First-principles data

NbOI2 in C2, sheet, 1 layer by PBE+D3(BJ) -> EA 4.42 eV
(11-20) ordered Si0.5Ge0.5 surface in #164, 9.9 Å film, hydrogen-capped by HSE06 hybrid DFT -> EA 3.20 eV
(100) CaBe2Ge2 surface in #129, 8.1 Å film by PBE+D3(BJ) (remark: doubtful: it includes the strain energy of another functional's geometry) -> surface energy σ 1.26 J/m2
ditantalum pentoxide (Ta2O5) in #59, (100)-oriented surface, 7.7 Å film by HSE06@PBE -> EA 3.18 eV [experiment: Ta2O5 (phase not stated): electron affinity = 3.3 eV]
(001) YGaO3 surface in #12, 18.1 Å film by HSE06@PBE -> calculated band gap 3.25 eV
wurtzite gallium monoarsenide, iron replacing gallium (FeGa), 25% Fe by MS2 (remark: doubtful: the moment doesn't fit the electron count, so bands are partly filled on this k-mesh) -> total spin moment ms of the cell 3.376 μ_B, maximum site-projected spin moment 3.015 μ_B
HfNbCrN3 in P3m1, (11-20) surface, 7.9 Å film by MACE-MPA-0 (machine-learned potential) -> surface energy σ 2.03 J/m2
(10-10) α-NaFeO2-type potassium bismuth disulfide surface, 6.0 Å film by DFT (PBE) -> calculated band gap 0.00 eV [experiment: bulk KBiS2 (R-3m): band gap = 1.55 eV (powder, diffuse reflectance)]
(11-20) CrMoCN surface in #156, 7.0 Å film by DFT (PBE) (remark: doubtful) -> average nearest-neighbour interatomic distance 1.960 Å, slab thickness between the outermost nuclei 5.559 Å, separation of the closest pair of atoms 1.874 Å
W4Se5Te3 in P3m1, Sb substituting for Se (site 3 of 5), 1 in 15 by optB86b-vdW (remark: doubtful) -> total spin moment ms of the cell 0.001 μ_B, maximum site-projected spin moment 0.000 μ_B
(11-20) In3NPAs surface in #156, 6.0 Å film by DFT (PBE) (remark: doubtful: it includes the strain energy of another functional's geometry) -> surface energy σ 0.47 J/m2
WReO6 in #123, tantalum replacing tungsten (TaW), 1 in 4 by DFT (PBE) -> substitutional energy -1.51 eV